formula & space group & case & theory & remark & volume [Å³ per atom] & experiment \\
\hline
ZrPdTe4 & P2/m & - & rev-vdW-DF2 & - & 27.6 & - \\
zircon-type scandium orthophosphate & I41/amd & +0.75% strain applied along the [110] axis & PET-MAD-S 1.6 (machine-learned potential) & - & 10.5 & unstrained ScPO4 (I41/amd): volume 10.43 Å³/atom (diffraction) \\
hexagonal CuInO2 (copper indium oxide) & P63/mmc & - & revPBE & - & 14.8 & CuInO2 (R-3m): volume 13.60 Å³/atom (diffraction) \\
monoclinic AsIn2P & Cm & -2% strain applied along the [100] axis & LDA & - & 26.0 & - \\
tetragonal AlIn2N5Sc2 & I4mm & +0.8% strain applied along the [001] axis & PET-OMat-S (machine-learned potential) & - & 11.7 & - \\
orthorhombic YTaO4 (yttrium tantalate) & Cmmm & - & WC & - & 13.1 & YTaO4 (P2/c): volume 12.25 Å³/atom (diffraction) \\
trigonal SSeZr & P3m1 & - & PET-OMat-S+D3(BJ) (machine-learned potential) & - & 23.2 & - \\
monoclinic BaSb6Zr & C2/m & under biaxial strain of +1.2% in the (001) plane & PBE & - & 32.7 & - \\
orthorhombic Ge2HfSi2Ti & F222 & under biaxial strain of -2.4% in the (001) plane & PET-OMAD-S (machine-learned potential) & - & 15.1 & - \\
monoclinic GeO7SiY2 & Cm & +1.5% strain applied along the [001] axis & SevenNet-0 (machine-learned potential) & - & 14.1 & - \\
Ba6GeN2Te & P-6m2 & - & PBE & - & 33.9 & - \\
tetragonal BiCs2Mg2Sb & P4mm & - & PET-OMat-S (machine-learned potential) & - & 38.7 & - \\
cubic cesium lead tribromide & Pm-3m & - & vdW-DF2 & - & 45.2 & volume 40.45 Å³/atom (diffraction) \\
orthorhombic TaW & Cmmm & - & PBEsol & - & 16.5 & - \\
orthorhombic Cu6GaSn & Pmm2 & under biaxial strain of -0.8% in the (001) plane & PBEsol & - & 12.9 & - \\
Bi2Ru2O7 & Fd-3m & -0.5% biaxial strain in the (001) plane & LDA & - & 11.9 & - \\
alpha-lithium ferrophosphate & - & under biaxial strain of -0.8% in the (100) plane & PBE & not the ground state & 10.5 & unstrained LiFePO4 (Pnma): volume 10.39 Å³/atom (293 K, diffraction) \\
monoclinic GeNi4Si3 & P21 & under biaxial strain of -1.5% in the (001) plane & CHGNet 0.3.0 (machine-learned potential) & - & 12.4 & - \\
NbTi3O8 & C2/m & +2.4% uniaxial strain along [100] & MACE-MPA-0 (machine-learned potential) & - & 11.2 & - \\
trigonal CIn2NTi4 & P-3m1 & +3% strain applied along the [11-20] axis & MACE-MPA-0 (machine-learned potential) & - & 15.2 & - \\
wurtzite InP & P63mc & - & GFN1-xTB (tight binding) & - & 26.7 & InP (F-43m): volume 25.03 Å³/atom (diffraction) \\
PbSb2Te4 & I-4m2 & - & PBE & - & 35.2 & - \\
MgZnSiO4 & I212121 & +1.5% uniaxial strain along [010] & PBEsol & - & 11.4 & - \\
rhombohedral LaO12Pb3Ta3 & R3m & - & PBEsol & - & 13.1 & - \\
CuPb3O4 & Fmm2 & - & rev-vdW-DF2 & - & 19.2 & - \\
FeCo3 & P4/mmm & - & EAM (force field) & - & 11.2 & - \\
monoclinic Al2AsBi2In & Cm & - & PET-OMAD-S (machine-learned potential) & - & 30.3 & - \\
monoclinic La2NbO8Ta & P2 & +1% strain applied along the [001] axis & MACE-MPA-0+D3(BJ) (machine-learned potential) & - & 13.9 & - \\
monoclinic Fe3Ga2Mn3 & C2/m & under biaxial strain of +0.8% in the (010) plane & PET-OMat-S (machine-learned potential) & - & 12.3 & - \\
Sb2WO6 & Aea2 & - & MACE-MPA-0 (machine-learned potential) & doubtful: it relaxed to a cell whose proportions differ from the given one's by over 8% & 14.9 & Sb2WO6 (P-1): volume 14.04 Å³/atom (295 K, diffraction) \\
tetragonal MnO8Tl2V2 & P4bm & - & PBE+U & - & 17.7 & - \\
In3NP2 & Pm & -2.4% biaxial strain in the (001) plane & r2SCAN & - & 21.2 & - \\